First-principles data

* MgZn2O3 (space group I-4m2), at 8 GPa: PET-OMat-S (machine-learned potential) volume per atom 11.6 A^3/atom
* tetragonal Na2Te (space group P4/nmm): DFT (LDA) volume per atom 27.6 A^3/atom [lab value: Na2Te (Fm-3m): volume 32.60 Å³/atom (diffraction)]
* trigonal InAl4BP6 (space group P3m1): GFN1-xTB (tight binding) volume per atom 20.7 A^3/atom
* orthorhombic Sc2Mn3RuSi4 (space group C222): DFT-r2SCAN volume per atom 15.1 A^3/atom
* Ni3C (space group R-3c), +1.2% biaxial strain in the (0001) plane: MACE-MPA-0 (machine-learned potential) volume per atom 9.9 A^3/atom
* Li2AcAlTe3S (space group Cm): DFT-PBEsol volume per atom 26.3 A^3/atom
* trigonal CaCdO2 (space group P3121): r2SCAN+rVV10 volume per atom 16.0 A^3/atom
* TiZrSnC (space group P-6m2): BEEF-vdW volume per atom 16.7 A^3/atom
* ZnSeF (space group C2), +1.6% biaxial strain in the (001) plane: MACE-MPA-0+D3(BJ) (machine-learned potential) volume per atom 20.6 A^3/atom
* Al5P2As2N (space group R3m): DFT-HSE06 volume per atom 19.2 A^3/atom
* monoclinic NiPt4 (space group C2/m): DFT-r2SCAN volume per atom 14.6 A^3/atom
* tetragonal YNiHgGe2 (space group I-4m2), +1.5% (001) biaxial strain: r2SCAN-L volume per atom 19.1 A^3/atom
* orthorhombic AgHSe (space group Aem2), +1% (100) biaxial strain: r2SCAN+D3(BJ) volume per atom 20.2 A^3/atom
* Ta3Mn3Ir3Al2Tl (space group Imm2): SevenNet-0 (machine-learned potential) volume per atom 15.2 A^3/atom
* orthorhombic NbWO4 (space group Cmmm): DFT-r2SCAN volume per atom 11.4 A^3/atom
* ScAs3Se6 (space group R3m): vdW-DF-cx volume per atom 22.7 A^3/atom
* cubic MgLaScCd (space group F-43m), -1% uniaxial strain parallel to [100]: DFT-r2SCAN volume per atom 26.6 A^3/atom
* trigonal Co2Si3 (space group P-3m1): revTPSS volume per atom 11.5 A^3/atom
* TiMo2Si2C5 (space group P3m1): r2SCAN-L volume per atom 11.9 A^3/atom
* tetragonal InBi2O4Br (space group P4/mmm): MACE-MPA-0 (machine-learned potential) volume per atom 17.4 A^3/atom
* delafossite ScCuO2 (space group R-3m), -3.6% uniaxial strain along [0001]: DFT-r2SCAN volume per atom 12.7 A^3/atom [lab value: unstrained ScCuO2 (R-3m): volume 12.75 Å³/atom (diffraction)]
* delta-Al3Ni2 (space group P-3m1), -3% uniaxial strain parallel to [11-20]: MEAM (force field) volume per atom 13.8 A^3/atom
* cubic Ba2CdSeO6 (space group Fm-3m): DFT-r2SCAN volume per atom 13.7 A^3/atom
* orthorhombic Hf2Ta2C3N (space group Pmmm): PET-OMAD-S (machine-learned potential) volume per atom 11.4 A^3/atom
* orthorhombic InGaPSb (space group Pmm2), +2% (100) biaxial strain: DFT-r2SCAN volume per atom 28.0 A^3/atom
* MgZn2Hg2Te5 (space group Imm2): DFT-PBEsol volume per atom 31.5 A^3/atom
* W2Nb2GeSi7 (space group P4mm): optB86b-vdW volume per atom 14.4 A^3/atom
* orthorhombic Al3GaAsSb3 (space group Pmm2): DFT-r2SCAN volume per atom 27.7 A^3/atom
* cubic Ba2ZrPdO6 (space group Fm-3m): DFT (LDA) volume per atom 13.1 A^3/atom
* rhombohedral Zn5S2Se2Te (space group R3m), +1.5% (10-10) biaxial strain: DFT (LDA) volume per atom 22.0 A^3/atom
* monoclinic Sr2Ni2Ru2Si3Ge (space group C2), +0.75% (001) biaxial strain: PET-OMat-S (machine-learned potential) volume per atom 18.1 A^3/atom
* tetragonal AgNi2AlO4 (space group I-42m): DFT-PBEsol volume per atom 11.4 A^3/atom